Q: What does HSE06 hybrid DFT give for Ga4AlSbP4 (space group Cm)?
A: The calculated direct gap E_g^dir is 1.58 eV, the volumetric mass density is 4.18 g/cm3 and the energy relative to competing phases is 40 meV per atom.

Task: estimate the r2SCAN meta-GGA result for NiCaSi3 (space group #107).
Answer: ΔE_f -0.49 eV per atom

Task: estimate the HSE06 hybrid DFT result for AgCdBr3 (space group R-3).
Answer: net spin moment 0.00 μ_B/atom

Task: estimate the r2SCAN+rVV10 with independent particles and HSE06's gap, at 589 nm result for double perovskite ScNaCs2Cl6.
Answer: birefringence at 589 nm (if below the direct band gap) 0.000 and n at 589 nm (for ħω < direct E_g) 1.74

Task: estimate the PBEsol, harmonic result for KSr3BiO6 (space group R-3c) (element: Sr).
Answer: lowest zone-centre optic phonon wavenumber calculated with PBEsol (negative when imaginary) 68 cm-1, GGA-PBEsol frequency of the top Gamma-point phonon excluding the LO shift 542 cm-1, lowest phonon frequency at cell-doubling q-points (PBEsol, negative if imaginary) 51 cm-1, GGA-PBEsol frequency of the leading phonon instability (negative, 0 if absent) 0 cm-1, PBEsol highest phonon frequency ω_max 543 cm-1 and PBEsol mean phonon frequency ⟨ω⟩ 249 cm-1

Q: What does r2SCAN+rVV10 give for Ba7In2SbN2 (space group Cmmm)?
A: The largest atom-resolved magnetic moment is 0.10 μ_B, the saturation magnetization is 0.03 T and the magnitude of the spin polarisation of the Fermi-level density of states is 74 %.

Task: estimate the r2SCAN+rVV10 result for CdSb2S4 (space group #166).
Answer: volumetric mass density 4.95 g/cm3, energy relative to competing phases 58 meV per atom and cohesive energy of the solid 3.14 eV per atom

Q: What does r2SCAN+rVV10 give for Sc3AlO (space group Cmcm)?
A: The volumetric mass density is 3.48 g/cm3, the energy relative to competing phases is 40 meV per atom, the cohesive energy of the solid is 5.40 eV per atom and the DOS at E_F is 0.63 per eV per atom.

Task: estimate the HSE06 hybrid DFT result for CdBiCsSeS2 (space group #63).
Answer: calculated direct gap E_g^dir 2.05 eV

Task: estimate the r2SCAN meta-GGA result for MgLi2GeS4 (space group #31).
Answer: ΔE_f -1.20 eV per atom

Q: What does r2SCAN+rVV10 give for Tl2Pd (space group #140)?
A: The volumetric mass density is 12.98 g/cm3, the energy relative to competing phases is -5 meV per atom, the cohesive energy of the solid is 3.23 eV per atom and the DOS at E_F is 0.40 per eV per atom.

Task: estimate the a calculation of effective masses (r2SCAN on HSE06's structure, without spin-orbit coupling) result for ZnMgCaP2 (space group #156).
Answer: averaged hole mass from the r2SCAN meta-GGA 0.53 m0, m*_DOS,e 1.49 m0, minimum directional electron effective mass 0.28 m0, maximum directional electron effective mass 2.15 m0, splitting between the lowest and next conduction bands at the conduction band minimum 1.81 eV and m*_DOS,h 1.03 m0

Task: estimate the GW (G₀W₀@r2SCAN) result for RhBO3 (space group #167).
Answer: calculated bandgap energy 2.77 eV

Q: What does r2SCAN meta-GGA give for MoBa2O3F4 (space group #9)?
A: The ΔE_f is -3.37 eV per atom.

Task: estimate the time-dependent LDA result for MgBaCs2Cl6 (space group #225).
Answer: position of the main maximum of −Im(1/ε) in TD-DFT 20.4 eV

Q: What does HSE06 hybrid DFT give for ordered Mg0.5Hg0.5Se (space group #122)?
A: The calculated direct gap E_g^dir is 1.65 eV.

Q: What does DFT (PBE) give for SrPt3Sb (space group P4mm)?
A: The calculated bandgap energy is 0.00 eV.

Q: What does r2SCAN+rVV10 give for La2PBr2 (space group #164)?
A: The cell volume per atom is 31.4 Å³/atom.

Task: estimate the the Hubbard-I limit (on PBEsol, with multiplets scaled to measurement) result for SmAuBi2 (space group P4/nmm).
Answer: f-ion valence in the Hubbard-I approximation 3 and energy to transfer an electron from the valence band to the f shell (Hubbard-I) 0.7 eV

Q: What does r2SCAN meta-GGA give for L10 FeNi (space group P4/mmm)?
A: The net spin moment is 1.76 μ_B/atom.
Experiment gives Fe0.5Ni0.5 (alloy, Fm-3m) a saturation moment per atom of 1.65 μB (magnetisation).

Q: What does r2SCAN meta-GGA give for Ba4Ir4B3 (space group Cm)?
A: The ΔE_f is -0.42 eV per atom.

Q: What does r2SCAN+rVV10 give for RbAgZnS2 (space group P21/c)?
A: The cell volume per atom is 22.1 Å³/atom.

Task: estimate the r2SCAN meta-GGA result for Nb3Ca2RbO10 (space group #123).
Answer: smallest splitting between the lowest and next conduction bands near the conduction band minimum 0.09 eV and smallest separation ΔE_min to the next band for near-edge hole states 0.00 eV

Task: estimate the r2SCAN+rVV10 result for BiMgSb2 (space group #123).
Answer: cell volume per atom 28.2 Å³/atom

Task: estimate the r2SCAN+rVV10 result for HfTa4W (space group P4/mmm).
Answer: net spin moment 0.00 μ_B/atom

Task: estimate the r2SCAN meta-GGA result for Mg3Cu2Sn3 (space group Imm2).
Answer: ΔE_f -0.11 eV per atom

Task: estimate the anisotropic Eliashberg theory in r2SCAN result for Pt2HfCaAs2 (space group #194).
Answer: Tc within anisotropic Migdal-Eliashberg theory at the r2SCAN level 0.7 K

Q: What does HSE06 hybrid DFT give for RbSc2NTe2 (space group P4/mmm)?
A: The calculated direct gap E_g^dir is 1.21 eV.

Q: What does r2SCAN, for the best-conducting or the mean polarisation give for GaZnLi (space group #62)?
A: The E_pl of the lowest plasmon mode (best-conducting or average polarization) is 13.16 eV.

Task: estimate the r2SCAN, from the optical spectrum result for Cu2SrSi2 (space group #139).
Answer: Drude plasma energy ħω_p 5.82 eV

Q: What does DFT (PBEsol) give for Ni3Nb (space group #194)?
A: The volumetric mass density is 9.39 g/cm3 and the DOS at E_F is 0.56 per eV per atom.

Q: What does r2SCAN meta-GGA give for PtLa (space group #62)?
A: The volumetric mass density is 10.98 g/cm3, the energy relative to competing phases is -74 meV per atom, the cohesive energy of the solid is 6.08 eV per atom and the DOS at E_F is 0.54 per eV per atom.